Within HSE06, Zr₂HfSiO₈ (Cmm2, orthorhombic) is found to have a calculated largest gap near EF of 4.144 eV and a calculated energy of the lowest unoccupied state relative to the highest occupied state of 4.144 eV.

Within r2SCAN, CsAlO₂ (Fd3̄m, cubic) is found to have a calculated Eg of 5.1 eV.

A (0001)-oriented surface of Na3As-type Rb₃As (P6₃/mmc, hexagonal) (film thickness 5.4 Å) was studied in WC, where its E_vac − E_VBM equals 0.9 eV.

A (112̄0)-oriented surface of 2H-CuAlO₂ (film thickness 7.1 Å) was studied in HSE06, where its calculated Eg (direct) equals 2.961 eV.

Within PBE, a (100)-oriented surface of HfZrCN (Pmn2₁, orthorhombic) (film thickness 6.4 Å) is found to have an average DOS within approximately ±0.2 eV of the Fermi level of 0.527 states/eV per atom.

Within LDA, a sheet of CuZnAsBr (R3m) (2 layers) (remark: doubtful) is found to have an E_vac − EF of 5.3 eV.

In₃GaSe₄ (Pm, monoclinic) was studied in PBE+D3 (remark: doubtful: it includes the strain energy of another functional's geometry), where its heat of formation equals -0.5 eV per atom.

Within SevenNet-0 (machine-learned potential), a neutral oxygen interstitial in θ-Al₂O₃ (C2/m, monoclinic) (30-site supercell, μ_O at the O-rich limit) is found to have a formation energy of 2.4 eV.

A boron atom occupying a silicon lattice site (site 2 of 4) in SnSi₇ (P4̄m2, tetragonal) (on 1 of 28 sublattice sites) was studied in r2SCAN, where its calculated largest gap near EF equals 0.203 eV and its calculated energy of the lowest unoccupied state relative to the highest occupied state equals 0.000 eV.

A titanium atom occupying an indium lattice site (site 2 of 2) in In₂GaAlN₄ (I4̄, tetragonal) (on 1 of 8 sublattice sites) was studied in PBEsol, where its substitution energy E_sub equals -2.1 eV.

Within PBEsol, a neutral Si vacancy (site 2 of 2) in NbSi2C3 (P3m1) (24-atom cell, from the pure elements) is found to have a formation energy of 5.3 eV.

Ga₂SeS (P6̄m2, hexagonal) was studied in PET-OMat-S+D3(BJ) (machine-learned potential), where its bulk modulus B equals 33 GPa.

Within PBEsol, a bismuth atom occupying a silver lattice site in Cr₂AgTe₄ (I4₁/amd, tetragonal) (on 1 of 4 sublattice sites) is found to have a M_tot per cell of 22.54 Bohr magnetons and a maximum local spin moment of 2.954 Bohr magnetons.

A nanosheet of BSb was studied in r2SCAN, where its calculated largest gap near EF equals 0.444 eV and its calculated energy of the lowest unoccupied state relative to the highest occupied state equals 0.444 eV.

A (110)-oriented surface of RuRhGa₂ (Fm3̄m, cubic) (film thickness 10.6 Å) was studied in WC, where its E_vac − EF equals 4.8 eV.

MnFeCo₆ (Pmm2, orthorhombic) was studied in PBE (remark: doubtful), where its average DOS within approximately ±0.4 eV of the Fermi level equals 1.281 states/eV per atom, its spin polarisation in the vicinity of the Fermi level equals -23.81 % and its maximum local spin moment equals 2.434 Bohr magnetons.

Within PBE+D3(BJ), a nanosheet of TiVS₄ (P2/m, monoclinic) (2-layer) is found to have a total magnetic moment per atom of 0.1 Bohr magnetons per atom.

In the lab, CsCl (Pm-3m) shows a = 4.11 Å (CsCl type). Within PBEsol, α-CsCl (Pm3̄m, cubic) is found to have a cell parameter a of 4.064 angstrom.

A neutral niobium vacancy in NbC (P6₃/mmc, hexagonal) (36-site supercell, μ_Nb at the Nb-rich limit) was studied in r2SCAN (remark: doubtful: it includes the strain energy of another functional's geometry), where its formation energy equals 5.1 eV.

A nanosheet of ZrTe₂ (P3̄m1, trigonal) (2-layer) was studied in PBE+D3(BJ), where its cleavage energy Ecl equals 0.6 J/m2.

Within PBEsol, a phosphorus atom occupying a selenium lattice site in a sheet of FeSe (P doping level: 25%) (remark: doubtful) is found to have an average DOS within approximately ±0.4 eV of the Fermi level of 0.881 states/eV per atom.

A thin (112̄0)-oriented layer of CdSiAs₂ (~8 Å thick, indexed on the ordered crystal's axes, outermost As replaced by Bi) was studied in PW91, where its E_vac − E_VBM equals 4.3 eV.

A (112̄0)-oriented surface of Pb₂SnSe₃ (P3̄m1, trigonal) (film thickness 4.3 Å) was studied in PBEsol, where its EA equals 3.4 eV.

Within PBE, a neutral oxygen vacancy in O3-NaScO₂ (28-atom supercell, referenced to the pure elements) is found to have a formation energy of 6.6 eV.

A neutral titanium vacancy in TiCuAl (P3m1, trigonal) (27-site supercell) was studied in PBE (remark: doubtful: the moment doesn't fit the electron count, so bands are partly filled on this k-mesh), where its M_tot per cell equals 1.386 Bohr magnetons and its maximum local spin moment equals 0.192 Bohr magnetons.

A cadmium atom occupying a gallium lattice site in Cu₂InGaSe₄ (I4̄, tetragonal) (on 1 of 4 sublattice sites) was studied in PET-MAD-S 1.6+D3(BJ) (machine-learned potential), where its substitution energy E_sub equals 0.4 eV.

A (001)-oriented surface of tetragonal SrMoO₄ (film thickness 12.2 Å) was studied in LDA, where its E_vac − E_VBM equals 7.2 eV.

Experiment gives WSSe (R3m) an optical gap of 1.84 eV (film, 1 layer, photoluminescence band centre). Within HSE06@PBE, WSSe (R3m) is found to have a calculated Eg of 1.2 eV.

A neutral O vacancy (4-fold site) in LaYO3 (P3m1) (30-atom cell) was studied in HSE06@PBE, where its calculated largest gap near EF equals 3.973 eV and its calculated energy of the lowest unoccupied state relative to the highest occupied state equals 1.376 eV.

As measured, undoped GeO2 (rutile, P42/mnm) has a band gap of 4.68 eV (10 K, optical absorption). A neutral oxygen vacancy in GeO₂ (P4₃2₁2, tetragonal) (24-site supercell) was studied in rev-vdW-DF2, where its calculated largest gap near EF equals 3.259 eV and its calculated energy of the lowest unoccupied state relative to the highest occupied state equals 3.259 eV.

As measured, bulk PdSi (B31, Pnma) has a band gap of 0 eV (a metal, no gap). Within LDA, the (001) surface of MnP-type PdSi (Pnma) (15.2 Å film) is found to have a calculated Eg of 0.0 eV.

Within PBEsol, a neutral Si-on-Zn antisite in Sc2ZnSiO6 (P21/c) (40-atom cell) is found to have a M_tot per cell of 1.999 Bohr magnetons and a maximum local spin moment of 0.236 Bohr magnetons.